Computed values

compound, space group, case, method, remark, result, experiment
Cu2HgSiTe4, I-4, -, mBJ, -, calculated band gap 0.62 eV, -
Al4 S2 Se1 Te1, "P3m1, No. 156", on the lattice of Ga4TeSeS2, HSEsol, -, calculated band gap 1.50 eV, -
Fe2CoB, I-4, -, GGA-PBE, -, largest local magnetic moment (spin contribution) 2.270 μ_B, -
WZ gallium arsenide, -, -2.4% uniaxial strain along [1-100], GGA-PBEsol, -, ⟨ε⊥⟩ 0.585 %, -
cinnabar mercury telluride, -, -, HSE06@PBE, -, calculated band gap 0.70 eV, HgTe (phase not stated): band gap = 0.0 eV (zero-gap material)
C6 Nb1 Ta5, "P-3m1, No. 164", -, r2SCAN meta-GGA, -, ΔEf -0.73 eV per atom, -
nickel oxide (NiO), "R-3m, No. 166", -, r2SCAN meta-GGA, -, G_VRH 101.5 GPa; isotropic Young's modulus in the Voigt–Reuss–Hill (VRH) scheme 263.8 GPa; second-order elastic constant C11 350.7 GPa; second-order elastic constant C12 147.1 GPa; second-order elastic constant C13 162.2 GPa; second-order elastic constant C33 323.6 GPa, "shear modulus = 90.5 GPa (trigonal, single crystal, 296 K, Hill average from single-crystal constants, ultrasonic pulse), Young's modulus = 231.9 GPa (single crystal, 298 K, Voigt-Reuss-Hill average of measured pseudocubic elastic constants)"
Fe7 O8, "R-3m, No. 166", -, PET-OMat-S (machine-learned potential), doubtful, minimum optical phonon frequency ω_min at the Γ point (imaginary modes negative) -295.6 cm^-1, -
C1 Hf1 N4 Nb3 Zr1, "Imm2, No. 44", -3% biaxial strain in the (001) plane, PET-OMAD-S (machine-learned potential), -, strain energy 31.25 meV atom⁻¹; average in-plane stress (tensile positive) -15.54 GPa, -
PtNi3GeSi3, Pm, +1% biaxial strain in the (010) plane, GGA-PBE, -, longest Pt bond length in the first coordination shell 2.879 angstrom; relative change in the (010) interplanar spacing -1.225 %, -
yttrium monotelluride (YTe), "P63/mmc, No. 194", -, revPBE, -, ΔEf -1.32 eV per atom, -
Ru5 Ti3, "Im-3m, No. 229", -, SevenNet-l3i5 (machine-learned potential), without LO-TO splitting, highest phonon wavenumber at q = 0 (without LO–TO splitting) 249 cm^-1, -
B20 ruthenium monosilicide, -, -, GGA-PBEsol, -, cell volume per atom 12.9 Å³/atom, -
Br3 Cl3 Cs2 Ge1 Sn1, "Pmmm, No. 47", -3% biaxial strain in the (001) plane, GGA-PBEsol, -, longest Cl bond length in the first coordination shell 2.787 angstrom; relative change in the (001) interplanar spacing 1.128 %, -
rutile titanium dioxide, -, -1% uniaxial strain along [100], HSEsol, -, calculated band gap 3.30 eV, "unstrained TiO2 (rutile, P42/mnm): band gap = 3.0 eV (direct)"
Bi2 Pb1 Te4, "I-4m2, No. 119", at 6 GPa, PET-OMAD-S+D3(BJ) (machine-learned potential), -, cell volume per atom 29.9 Å³/atom, -